{"formula": "WMoTe4", "sg": "P-6m2", "xc": "LDA", "remark": "doubtful", "hole mass (harmonic mean over directions) [m_e]": 0.546}
{"formula": "Ag2 Ga1 Te4 V1", "sg": "I-4", "xc": "LDA", "energy of formation [eV/atom]": -0.07}
{"formula": "Br2 H1 K1 Mg1", "sg": "Pmmm", "xc": "GW (G0W0@PBE)", "theoretical smallest direct gap [eV]": 6.632}
{"formula": "Pt2 S3 Se3 Sn1", "sg": "P3m1", "case": "[11-20] axis strained uniaxially by +0.75%", "xc": "rev-vdW-DF2", "volume [Å³/atom]": 21.1}
{"formula": "Ag1 Mg2 Sn2", "sg": "I41/amd", "case": "+2.25% isotropic strain within the (100) plane", "xc": "SevenNet-l3i5 (machine-learned potential)", "energy relative to the unstrained cell [meV/atom]": 3.588, "mean in-plane stress, positive in tension [GPa]": 1.053}
{"formula": "Ag2Se (disilver selenide)", "sg": "Pn-3m", "xc": "PBEsol", "volume [Å³/atom]": 29.2, "measured": "Ag2Se (P212121): volume = 19.80 Å³/atom (diffraction)"}
{"formula": "AlTaO4", "sg": "P2/c", "xc": "PBEsol", "volume [Å³/atom]": 10.1, "measured": "AlTaO4 (C2/m): volume = 11.73 Å³/atom (diffraction)"}
{"formula": "Ag1 Au1 Sn3", "sg": "C2", "xc": "r2SCAN", "density of states within about 0.2 eV of the Fermi level [states/eV per atom]": 0.353}